DFT results

tetragonal Cl4OTe (I4/m), at the lattice parameters of WOCl4 by hybrid DFT (HSE06) → calculated band gap 2.1 eV
rosiaite-type O6PbSb2 by DFT (r2SCAN) → V/N 15 Å³ per atom [expt.: volume 14.49 Å³/atom (diffraction)]
rhombohedral Al3AsB4N6 (R3m) by TPSS → V/N 9 Å³ per atom
tetragonal AgO2Rb5Se (P4/mmm) by r2SCAN-L → V/N 32 Å³ per atom
NiPt (Amm2), +0.5% uniaxial strain along [001] by DFT (r2SCAN) → optical reflectivity at a wavelength of 589 nm 67.80 %, n at 589 nm 2.577, extinction coefficient k at 589 nm 4.384, n at 193 nm 1.292, extinction coefficient k at 193 nm 1.610
rhombohedral Co4P4SSe3 (R3), at the lattice parameters of Rh4P4Se3S by GW (G₀W₀@PBEsol) → calculated band gap 1.2 eV
rhombohedral C2SiTa (R3m) by rev-vdW-DF2 → V/N 13 Å³ per atom
tetragonal Fe3RuTa4 (P4/mmm) by r2SCAN+rVV10 → DOS within ~0.2 eV of EF 0.585 states/eV per atom, degree of spin polarisation around EF 52.80 %, largest local magnetic moment (spin contribution) 1.822 Bohr magnetons